Calculated properties

AuCu I, under an applied pressure of 6 GPa by r2SCAN => N(E) within ~0.2 eV of EF 0.286 states/eV per atom, average band velocity magnitude at EF 11.72 10⁵ m/s
TiNbC2 (P4/mmm) by PBEsol => N(E) within ~0.2 eV of EF 0.317 states/eV per atom, average band velocity magnitude at EF 6.435 10⁵ m/s, arithmetic mean of the Voigt and Reuss shear moduli 220.7 GPa, aggregate Young's modulus Y (VRH) 530.2 GPa, elastic modulus C11 577.5 GPa, elastic modulus C12 195.7 GPa
AlB2-type molybdenum diboride by PBEsol => N(E) within ~0.2 eV of EF 0.485 states/eV per atom, average band velocity magnitude at EF 6.501 10⁵ m/s, arithmetic mean of the Voigt and Reuss shear moduli 176.3 GPa, aggregate Young's modulus Y (VRH) 446.9 GPa, elastic modulus C11 620.0 GPa, elastic modulus C12 144.3 GPa [observed: MoB2 (phase not stated): Young's modulus 569 GPa]
L11 PtCu, (0001) biaxial strain, ε = +3% by r2SCAN (remark: doubtful) => N(E) within ~0.2 eV of EF 0.458 states/eV per atom
MgAgSb (magnesium silver antimonide) (F-43m) by PBEsol => N(E) within ~0.2 eV of EF 0.164 states/eV per atom, average band velocity magnitude at EF 7.229 10⁵ m/s, arithmetic mean of the Voigt and Reuss shear moduli 22.56 GPa, aggregate Young's modulus Y (VRH) 60.88 GPa, elastic modulus C11 82.87 GPa, elastic modulus C12 59.56 GPa [observed: MgAgSb (I-4c2): Young's modulus 55 GPa (polycrystal, nanostructure, indentation)]
cubic tantalum carbide, (001) biaxial strain, ε = +0.8% by r2SCAN => N(E) within ~0.2 eV of EF 0.308 states/eV per atom, average band velocity magnitude at EF 9.883 10⁵ m/s, polarization-averaged intraband plasma energy 8.362 eV, Drude ħω_p (ab-plane component) 8.350 eV, free-carrier plasma energy in the c direction 8.385 eV, directionally averaged resistivity–mean free path product 7.064 10⁻¹⁶ Ω m² [observed: unstrained TaC (Fm-3m): plasma energy 7.9 eV (fit to optical phase data)]
IrSn (P63/mmc), on the lattice of AuSn by revPBE => N(E) within ~0.2 eV of EF 0.876 states/eV per atom, average band velocity magnitude at EF 3.884 10⁵ m/s, maximum spin magnetic moment on a single atom 0.000 μ_B
B2 MgLa, under uniaxial strain of -1% in the [001] direction by r2SCAN => N(E) within ~0.2 eV of EF 1.008 states/eV per atom, average band velocity magnitude at EF 3.504 10⁵ m/s, polarization-averaged intraband plasma energy 3.591 eV, Drude ħω_p (ab-plane component) 3.630 eV, free-carrier plasma energy in the c direction 3.511 eV, directionally averaged resistivity–mean free path product 15.81 10⁻¹⁶ Ω m²
D022 vanadium trialuminide (I4/mmm) by LDA (remark: doubtful) => N(E) within ~0.2 eV of EF 0.204 states/eV per atom
D022 tantalum trialuminide (I4/mmm), (110) biaxial strain, ε = -1.2% by PBE => N(E) within ~0.2 eV of EF 0.150 states/eV per atom, average band velocity magnitude at EF 3.470 10⁵ m/s
TaRuRhAl (P4mm) by rSCAN => N(E) within ~0.2 eV of EF 0.561 states/eV per atom, average band velocity magnitude at EF 4.523 10⁵ m/s
half-Heusler LiInSn (F-43m) by LDA => N(E) within ~0.2 eV of EF 0.061 states/eV per atom
B2 ruthenium aluminide (Pm-3m), under uniaxial strain of -0.8% in the [110] direction by r2SCAN => N(E) within ~0.2 eV of EF 0.743 states/eV per atom, average band velocity magnitude at EF 5.879 10⁵ m/s, polarization-averaged intraband plasma energy 8.069 eV, directionally averaged resistivity–mean free path product 5.528 10⁻¹⁶ Ω m², strain energy per atom 0.849 meV per atom, longitudinal stress in uniaxial tension (+) or compression (−) -2.574 GPa
ε-zirconium dihydride (I4/mmm), under an applied pressure of 10 GPa by LDA => N(E) within ~0.2 eV of EF 0.162 states/eV per atom, average band velocity magnitude at EF 5.106 10⁵ m/s
Au (Fm-3m), -2% biaxial strain in the (001) plane by LDA => N(E) within ~0.2 eV of EF 0.285 states/eV per atom, average band velocity magnitude at EF 13.39 10⁵ m/s, polarization-averaged intraband plasma energy 8.964 eV, Drude ħω_p (ab-plane component) 8.962 eV, free-carrier plasma energy in the c direction 8.967 eV, directionally averaged resistivity–mean free path product 8.326 10⁻¹⁶ Ω m² [observed: unstrained Au (Fm-3m): plasma energy 9 eV (Drude, interband term separate), plasma energy 9 eV (approximate, Drude plasma energy), plasma energy 9.02 eV (Drude fit to measurements, epsilon infinity taken as 1)]
Ta2NbN3 (P-6m2) by LDA => N(E) within ~0.2 eV of EF 0.083 states/eV per atom
Ta2WIr (P4/mmm) by PBEsol => N(E) within ~0.2 eV of EF 0.628 states/eV per atom, arithmetic mean of the Voigt and Reuss shear moduli 91.80 GPa, aggregate Young's modulus Y (VRH) 248.1 GPa, elastic modulus C11 374.8 GPa, elastic modulus C12 257.2 GPa, elastic modulus C13 200.4 GPa
MoRu2 (I4/mmm) by PBEsol => N(E) within ~0.2 eV of EF 1.257 states/eV per atom, average band velocity magnitude at EF 4.431 10⁵ m/s, polarization-averaged intraband plasma energy 7.929 eV, Drude ħω_p (ab-plane component) 8.352 eV, free-carrier plasma energy in the c direction 7.006 eV, directionally averaged resistivity–mean free path product 4.335 10⁻¹⁶ Ω m²
ScNi2Si2 (I4/mmm) by PBEsol => N(E) within ~0.2 eV of EF 0.695 states/eV per atom, arithmetic mean of the Voigt and Reuss shear moduli 64.64 GPa, aggregate Young's modulus Y (VRH) 170.4 GPa, elastic modulus C11 226.1 GPa, elastic modulus C12 85.88 GPa, elastic modulus C13 137.2 GPa
NbTiMo2 (Cmmm) by revTPSS => N(E) within ~0.2 eV of EF 1.030 states/eV per atom, average band velocity magnitude at EF 4.136 10⁵ m/s
B2 IrAl (Pm-3m), -1% biaxial strain in the (001) plane by PBEsol => N(E) within ~0.2 eV of EF 0.279 states/eV per atom, polarization-averaged intraband plasma energy 4.363 eV, Drude ħω_p (ab-plane component) 4.183 eV, free-carrier plasma energy in the c direction 4.703 eV, directionally averaged resistivity–mean free path product 20.37 10⁻¹⁶ Ω m², ρ0λ within the basal plane 26.02 10⁻¹⁶ Ω m²
beta-NiZn (Pm-3m), on the lattice of NiAl by r2SCAN => N(E) within ~0.2 eV of EF 0.431 states/eV per atom, average band velocity magnitude at EF 5.457 10⁵ m/s, spin polarization near the Fermi level 5.93 %, maximum spin magnetic moment on a single atom 0.195 μ_B
HfRuPtSi2 (I-4m2) by revPBE => N(E) within ~0.2 eV of EF 0.379 states/eV per atom
AlB2-type tantalum diboride by LDA => N(E) within ~0.2 eV of EF 0.315 states/eV per atom, average band velocity magnitude at EF 9.082 10⁵ m/s, polarization-averaged intraband plasma energy 9.186 eV, Drude ħω_p (ab-plane component) 9.089 eV, free-carrier plasma energy in the c direction 9.376 eV, directionally averaged resistivity–mean free path product 5.744 10⁻¹⁶ Ω m²